Crystal  Symmetry  System  Method  Remark  Result  experiment
TiAg4Se4  I-4  -  PBEsol  -  lattice constant a 6.080 angstrom; lattice constant c 11.61 angstrom  -
Pb4Sn3Se7  C2/m  Sb substituting for Pb (site 2 of 2), 1 in 12  r²SCAN  doubtful: the cells may differ in a second way, such as a distortion that only some of them made, so their differences needn't come from the stated change  computed largest energy gap near the Fermi level 0.259 eV  -
Ce2Pd2In  P4/mbm  (100) surface, 3.8 Å film  PBEsol  -  density of states within about 0.2 eV of the Fermi energy 3.730 states/eV per atom; largest atomic spin magnetic moment 0.993 μB  -
NbAs2  C2/m  Li substituting for As (8-fold site), 1 in 24  r2SCAN+rVV10  -  ΔE_sub 2.33 eV  -
Au4AgZn2Al  R-3m  neutral Au-on-Zn antisite, 32-atom cell, from the pure elements  PBEsol  -  ΔE_f 0.43 eV  -
Ge4C  R-3m  -  HSE06  -  density of states within about 0.4 eV of the Fermi energy 0.060 states/eV per atom  -
α-Ti2O3  -  point defect Hf_{Ti}, 1 of 16 replaced  LDA  -  density of states within about 0.4 eV of the Fermi energy 0.587 states/eV per atom  -
(110) SnS2 surface  I-42d  film 6.1 angstroms in thickness  PBEsol  -  computed band-gap energy 1.10 eV  bulk SnS2 (2H): band gap = 2.18 eV
CrO2F2  P21/c  Nb substituting for Cr, 1 in 8  HSE06  doubtful: this method may have relaxed the cell to another structure than the given one  computed largest energy gap near the Fermi level 3.485 eV; computed E_gap (HOMO-LUMO) 3.485 eV  -
Ga2SiTe  I-42d  point defect Ge_{Si}, 1 of 8 replaced  TASK  -  computed largest energy gap near the Fermi level 1.524 eV; computed E_gap (HOMO-LUMO) 1.524 eV  -
Ni3PtRu2Co  Imm2  -  r²SCAN  -  ρ_calc 12.19 g/cm^3; nearest-neighbor distance averaged over all atoms 2.500 angstrom; lattice constant a 2.604 angstrom; cell length b 3.602 angstrom; lattice constant c 18.36 angstrom; average distance d_avg from Pt to the 12 nearest atoms 2.661 angstrom  -
Ru2Co2CuAl5  P4/mmm  -  r²SCAN  -  ΔE_f -0.57 eV/atom  -
Ra2TeF2  I4/mmm  -  r2SCAN+D3(BJ)-ATM  -  average volume per atom 28.9 Å^3/atom  -
Sn2Pt9Sc  P4/mmm  point defect Ge_{Sn}, 1 of 4 replaced  r²SCAN  -  density of states within about 0.4 eV of the Fermi energy 0.434 states/eV per atom  -
(001) AlNi4 surface  Imma  film 17.8 angstroms in thickness  HSE06  doubtful: the cells may be in different spin or electronic states, so their differences needn't come from the stated change  vacuum work function 3.88 eV  -
(11-20) FeCuSb surface  R3m  film 8.1 angstroms in thickness  HSE06  -  computed band-gap energy 0.00 eV  -
(110) Ni2Fe surface  I4/mmm  film 8.7 angstroms in thickness  r2SCAN+rVV10  -  magnetization M 1.45 μB per atom  -
(100) Al5NiPtBa surface  Imm2  film 8.2 angstroms in thickness  WC  -  vacuum work function 3.47 eV  -
gamma-InSe  R3m  sheet, 2 layers  HSE06+D3  -  electron affinity 4.30 eV  InSe (layered, R3m): electron affinity = 4.45 eV (few layers)
NbMoO5  P4/nmm  N substituting for O (next to 1 Nb), 1 in 20  HSEsol  -  density of states within about 0.4 eV of the Fermi energy 0.171 states/eV per atom  -
(010) Rb2Se5 surface  C2/m  film 21.2 angstroms in thickness  HSE06  -  specific surface energy 0.21 J/m2  -
Zr2SeTe3  Pm  -  MS1  -  density of states within about 0.2 eV of the Fermi energy 0.185 states/eV per atom  -
(100) In4Hf3 surface  P4/mbm  film 15.2 angstroms in thickness  r2SCAN+SOC  doubtful: it includes the strain energy of another functional's geometry  specific surface energy 1.45 J/m2  -
V5GaAl2  I4/mmm  (100) surface, 9.1 Å film  BEEF-vdW  -  density of states within about 0.2 eV of the Fermi energy 0.915 states/eV per atom  -